Calculated properties

Calculations on calcium copper oxide (CaCu$_2$O$_4$) (I4$_1$/a) with r2SCAN yield a volume of 11 Å³ per atom.
With PBE, we obtain for Ta3NbAs3P (C2) (+1.6% biaxial strain in the (001) plane) a volume of 18 Å³ per atom.
With SevenNet-l3i5+D3(BJ) (machine-learned potential), we obtain for barium titanium tin oxide (Ba$_2$TiSnO$_6$) (Amm2) (+1% uniaxial strain along [001]) a volume of 14 Å³ per atom.
With PBE, we obtain for cobalt nickel silicide (CoNi$_3$Si$_4$) (R3) (+1.5% biaxial strain in the (0001) plane) a volume of 11 Å³ per atom.
Calculations on tantalum titanium nitride (TaTi$_2$N$_3$) (Cm) with r2SCAN yield a volume of 10 Å³ per atom.
With PET-OMat-S (machine-learned potential), we obtain for manganese sulfide (MnS) (P6$_3$/mmc) (at 5 GPa) a volume of 14 Å³ per atom. When MnS (F-43m) at ambient pressure is measured, the volume is 21.95 Å³/atom (diffraction).
Calculations on titanium germanide (TiGe) (P6$_3$/mmc) with PBE yield a volume of 22 Å³ per atom.
With LDA, we obtain for MoP (P-6m2) (-2.4% uniaxial strain along [0001]) a volume of 14 Å³ per atom. When unstrained MoP (P-6m2) is measured, the volume is 14.35 Å³/atom (diffraction).
Calculations on V$_6$CN$_5$ (P2/m) (+1% biaxial strain in the (001) plane) with r2SCAN yield a volume of 9 Å³ per atom.
With PBE+D3(BJ), we obtain for HfSSe (P3m1) a volume of 23 Å³ per atom.
With rev-vdW-DF2, we obtain for ordered Sn$_{0.5}$Ge$_{2.5}$C (P3m1) a volume of 20 Å³ per atom.
Calculations on the Mn-Fe-Co-Ni compound MnFeCo$_2$Ni$_4$ (Pmm2) (+1% biaxial strain in the (010) plane) with PET-OMat-S (machine-learned potential) yield a volume of 11 Å³ per atom.